Computed values

| Compound | Space group | Functional | Result | measured |
|---|---|---|---|---|
| Tl₂BaCa₆Sn₂As₂Se₇ | P3̄m1 | HSE06 hybrid DFT | theoretical least direct gap 0.98 eV | - |
| defect chalcopyrite cobalt thiogallate | - | HSE06 hybrid DFT | theoretical least direct gap 3.21 eV; theoretical band gap with spin-orbit coupling 3.04 eV | - |
| TlIn₂Ga₂O₆(AsO₄) | R3̄ | HSE06 hybrid DFT | theoretical least direct gap 2.59 eV; theoretical band gap with spin-orbit coupling 2.58 eV | - |
| caesium hexafluorotantalate (CsTaF₆) | R3̄ | HSE06 hybrid DFT | theoretical least direct gap 8.67 eV | - |
| chalcopyrite cadmium silicon diphosphide | - | HSE06 hybrid DFT | theoretical least direct gap 2.01 eV; theoretical band gap with spin-orbit coupling 2.00 eV | smallest direct gap = 2.65 eV (chalcopyrite, 293 K, thermoreflectance), band gap = 2.2 eV |
| NiTiF8 | P-421m | HSE06 hybrid DFT | theoretical least direct gap 3.42 eV | - |
| CsNaTeOF₆ | Cmc2₁ | HSE06 hybrid DFT | theoretical least direct gap 4.68 eV; theoretical band gap with spin-orbit coupling 4.68 eV | - |
| CsVTeO₅ | P2₁/c | HSE06 hybrid DFT | theoretical least direct gap 4.61 eV | - |